Calculated properties

cubic BaSnO3 (Pm-3m) by PET-OMat-S (machine-learned potential) -> V/N 15 Å3/atom [expt.: volume = 13.87 Å³/atom (diffraction)]
SnHfS₂Se₂, 2D form, in-plane uniaxial ε = -1%, ⊥ shortest lattice translation by PBEsol -> strain energy 0.810 meV per atom, uniaxial membrane stress (negative in compression) -0.618 N/m
ordered ZnS₀.₂₅Se₀.₂₅Te₀.₅ (Pm, No. 6) by PBEsol (remark: doubtful: it includes the strain energy of another functional's geometry) -> E_f -0.5 eV atom⁻¹
Al₃CuNiCo (Pm, No. 6) by PBEsol -> E_f -0.5 eV atom⁻¹
Na2TiWO6 (R3), -1.5% uniaxial strain along [11-20] by SevenNet-l3i5 (machine-learned potential) -> strain energy 1.447 meV per atom, uniaxial stress σ (positive in tension) -2.672 GPa
Sc₂Se₂Te, 2D form by PBE -> computed lowest direct band-gap energy E_dir 1.030 eV
Ni₂PtTaSi₄ (Pm, No. 6) by PBEsol -> D(E) averaged from about 0.2 eV below to about 0.2 eV above E_F 0.298 states/eV per atom
CdMgSSe (P3m1), +1.5% biaxial strain in the (11-20) plane by rSCAN -> directionally averaged hole effective mass (harmonic mean) 0.474 m_e
gray antimony (Sb), biaxially strained by +2% in the (0001) plane by SCAN -> V/N 31 Å3/atom [expt.: unstrained Sb (R-3m): volume = 30.21 Å³/atom (299 K, diffraction)]
Sn₂Co₂Th (P4/nmm, No. 129), spin-unpolarized by rVV10 (remark: doubtful: it includes the strain energy of another functional's geometry) -> energy relative to the ferromagnetically initialized state 30.12 meV per Co atom
HfMoO4 (Pc) by MACE-MPA-0 (machine-learned potential) -> Hill-averaged shear modulus G_H 81.00 GPa, VRH Young's modulus 215.5 GPa, polycrystalline Poisson's ratio ν (Hill average) 0.331, polycrystalline longitudinal sound velocity 6.306 km s⁻¹, shear sound speed (polycrystalline) 3.173 km s⁻¹, elastic Debye temperature θ_D 467.4 K
ordered HgS₀.₂₅Se₀.₇₅ (P3m1, No. 156), biaxially strained by -2.4% in the (0001) plane by Stillinger-Weber (force field) -> V/N 27 Å3/atom
InCuAgPd (P3m1, No. 156) by PET-OMAD-S (machine-learned potential) -> bulk elastic modulus 115 GPa
GeSn4 (R-3m) by r2SCAN -> D(E) averaged from about 0.2 eV below to about 0.2 eV above E_F 0.042 states/eV per atom
molybdenum tetraboride (MoB₄) (Immm, No. 71) by revTPSS (remark: doubtful: it includes the strain energy of another functional's geometry) -> E_f -0.2 eV atom⁻¹
Cu₃TiO₄ (P2/m, No. 10) by PBEsol -> D(E) averaged from about 0.2 eV below to about 0.2 eV above E_F 0.184 states/eV per atom, spin polarization ratio near the Fermi energy -32.55 %, maximum local spin moment 0.498 μ_B
rock-salt ScSe (Fm-3m) by r2SCAN -> D(E) averaged from about 0.2 eV below to about 0.2 eV above E_F 0.606 states/eV per atom, mean carrier speed at the Fermi energy 6.619 10⁵ m/s
Li2MnV3O8 (R3m) by revTPSS -> average electron effective mass 1.89 m_e
LaH₂F (P6/mmm, No. 191) by PBEsol -> average electron effective mass 1.60 m_e
Fe2CoPt (Pmm2) by EAM (force field) (remark: doubtful: it relaxed to a cell whose proportions differ from the given one's by over 8%) -> V/N 12 Å3/atom
Ga₂NAs (P-4m2, No. 115) by HSE06 -> computed E_g 0.3 eV
In₂ScYN₄ (R-3m, No. 166), ordered R-3m structure with 33% unlike-atom pairs by PET-MAD-S 1.6 (machine-learned potential) -> Hill-averaged shear modulus G_H 109.8 GPa, VRH Young's modulus 272.6 GPa, highest zone-center phonon frequency of the computed cell 614.9 cm⁻¹, ΔE vs. R3m order 0.066 meV per atom
Si₆GeSn₅ (P3m1, No. 156), -3% (0001) biaxial strain, out-of-plane dimension fixed by PET-OMat-S+D3(BJ) (machine-learned potential) -> strain energy 20.57 meV per atom, mean in-plane normal stress in the tension-positive convention -4.596 GPa
ordered Cd₀.₅Zn₀.₅S (P3m1, No. 156), -3% (11-20) biaxial strain, out-of-plane dimension fixed by Stillinger-Weber (force field) -> strain energy 25.58 meV per atom, mean in-plane normal stress in the tension-positive convention -6.608 GPa